[GGA-PBE] PdSe2 [Pa-3], (111) surface, 10.9 Å film: electronic DOS in a window of about ±0.2 eV centered on the Fermi energy = 0.706 states/eV per atom
[r²SCAN] (101)-oriented tetragonal BaCr2As2 surface [I4/mmm, tetragonal], 11.4 Å thick (remark: not the ground state): electronic DOS in a window of about ±0.2 eV centered on the Fermi energy = 0.559 states/eV per atom, spin polarisation near the Fermi level = 2.86 %, largest atomic spin magnetic moment = 3.267 μ_B
[GGA-PBE] (10-10)-oriented hexagonal FePd surface [P6_3/mmc, hexagonal], 4.6 Å thick: electronic DOS in a window of about ±0.2 eV centered on the Fermi energy = 0.626 states/eV per atom, spin polarisation near the Fermi level = -51.66 %, largest atomic spin magnetic moment = 3.169 μ_B
[r²SCAN] (100)-oriented ε-Cu3Sb surface [Pmmn, orthorhombic], 8.6 Å thick: electronic DOS in a window of about ±0.2 eV centered on the Fermi energy = 0.192 states/eV per atom
[GGA-PBE] (010)-oriented orthorhombic TiNbSi4 surface [Amm2, orthorhombic], 3.6 Å thick: electronic DOS in a window of about ±0.2 eV centered on the Fermi energy = 0.980 states/eV per atom
[DFT-LDA] Ti2ZrCN2 [P3m1], (11-20) surface, 7.7 Å film: electronic DOS in a window of about ±0.2 eV centered on the Fermi energy = 0.373 states/eV per atom
[vdW-DF-cx] (110)-oriented tetragonal Hf2TiC3 surface [I4/mmm, tetragonal], 11.3 Å thick: electronic DOS in a window of about ±0.2 eV centered on the Fermi energy = 0.153 states/eV per atom
[GGA-PBE] orthorhombic Ta2NbSi6 [C222, orthorhombic]: electronic DOS in a window of about ±0.2 eV centered on the Fermi energy = 0.365 states/eV per atom
[GGA-PBE] (010)-oriented orthorhombic IrPd2 surface [Cmmm, orthorhombic], 11.6 Å thick: electronic DOS in a window of about ±0.2 eV centered on the Fermi energy = 1.692 states/eV per atom
[GGA-PBEsol] (101)-oriented tetragonal Ni2TlS2 surface [I4/mmm, tetragonal], 10.7 Å thick: electronic DOS in a window of about ±0.2 eV centered on the Fermi energy = 0.901 states/eV per atom
[GGA-PBEsol] trigonal ordered Hf0.5Ti0.5N [P-3m1, trigonal]: electronic DOS in a window of about ±0.2 eV centered on the Fermi energy = 0.405 states/eV per atom, average Fermi velocity = 4.365 10⁵ m/s
[r²SCAN] YSc2N3 [P-3m1], (10-10) surface, 11.3 Å film: electronic DOS in a window of about ±0.2 eV centered on the Fermi energy = 0.313 states/eV per atom
[GGA-PBE] (001)-oriented NaCl-type CrTe surface, 8.6 Å thick: electronic DOS in a window of about ±0.2 eV centered on the Fermi energy = 0.367 states/eV per atom, spin polarisation near the Fermi level = 97.03 %, largest atomic spin magnetic moment = 3.790 μ_B
[GGA-PBE] (110)-oriented orthorhombic OsRuB4 surface [Pmm2, orthorhombic], 4.9 Å thick: electronic DOS in a window of about ±0.2 eV centered on the Fermi energy = 0.392 states/eV per atom
[DFT-LDA] (001)-oriented orthorhombic TiMo2 surface [Fmmm, orthorhombic], 19.7 Å thick: electronic DOS in a window of about ±0.2 eV centered on the Fermi energy = 1.029 states/eV per atom
[vdW-DF-cx] face-centered tetragonal In: electronic DOS in a window of about ±0.2 eV centered on the Fermi energy = 0.450 states/eV per atom, average Fermi velocity = 14.68 10⁵ m/s
[DFT-LDA] tetragonal LuNi2B2C [I4/mmm, tetragonal]: electronic DOS in a window of about ±0.2 eV centered on the Fermi energy = 0.473 states/eV per atom
[GGA-PBEsol] Y2Pd2Pb [P4/mbm], (100) surface, 3.9 Å film (remark: doubtful): electronic DOS in a window of about ±0.2 eV centered on the Fermi energy = 0.758 states/eV per atom
[GGA-PBEsol] tetragonal EuFe2As2 [I4/mmm, tetragonal]: electronic DOS in a window of about ±0.2 eV centered on the Fermi energy = 0.941 states/eV per atom, spin polarisation near the Fermi level = 44.38 %, largest atomic spin magnetic moment = 6.658 μ_B [observed: ordered moment 6.8 μB (for Eu, in the orthorhombic phase that it takes on cooling)]
[GGA-PBEsol] (100)-oriented tetragonal Tl2NiSnTe4 surface [I-42m, tetragonal], 8.4 Å thick: electronic DOS in a window of about ±0.2 eV centered on the Fermi energy = 0.771 states/eV per atom, largest atomic spin magnetic moment = 0.809 μ_B
[GGA-PBE] (100)-oriented orthorhombic Ag2CuSn surface [Pmn2_1, orthorhombic], 6.9 Å thick: electronic DOS in a window of about ±0.2 eV centered on the Fermi energy = 0.319 states/eV per atom
[r2SCAN+rVV10] tetragonal LiCoAs [P4/nmm, tetragonal]: electronic DOS in a window of about ±0.2 eV centered on the Fermi energy = 0.679 states/eV per atom
[DFT-LDA] Cu2Al3 [I4/mmm]: electronic DOS in a window of about ±0.2 eV centered on the Fermi energy = 0.330 states/eV per atom
[BLYP] (100)-oriented monoclinic ordered W0.2Mo0.8 surface [C2/m, monoclinic], 19.4 Å thick: electronic DOS in a window of about ±0.2 eV centered on the Fermi energy = 0.718 states/eV per atom
[DFT-LDA] TiTaSi4, (110) surface slab, slab thickness of about 8 Å, surface indexed in the ordered cell: electronic DOS in a window of about ±0.2 eV centered on the Fermi energy = 0.555 states/eV per atom
[DFT-LDA] NbS2 [P63mc], sheet, 3 layers: electronic DOS in a window of about ±0.2 eV centered on the Fermi energy = 0.575 states/eV per atom
[RPBE] (11-20)-oriented rhombohedral HfZrCN surface [R3m, rhombohedral], 9.8 Å thick: electronic DOS in a window of about ±0.2 eV centered on the Fermi energy = 0.387 states/eV per atom
[GGA-PBE] (110)-oriented tetragonal Zr2OsCu surface [P4/mmm, tetragonal], 9.2 Å thick: electronic DOS in a window of about ±0.2 eV centered on the Fermi energy = 0.783 states/eV per atom
[GGA-PBEsol] Hf2CN [R-3m]: electronic DOS in a window of about ±0.2 eV centered on the Fermi energy = 0.212 states/eV per atom, average Fermi velocity = 9.549 10⁵ m/s
[GGA-PBEsol] (010)-oriented orthorhombic NbRu3Al2 surface [Cmmm, orthorhombic], 6.4 Å thick: electronic DOS in a window of about ±0.2 eV centered on the Fermi energy = 0.532 states/eV per atom
[r²SCAN] monoclinic Hf2ZrWC4 [C2/m, monoclinic]: electronic DOS in a window of about ±0.2 eV centered on the Fermi energy = 0.276 states/eV per atom
[r²SCAN] HfNbAlC [P-3m1], (10-10) surface, 13.9 Å film: electronic DOS in a window of about ±0.2 eV centered on the Fermi energy = 0.491 states/eV per atom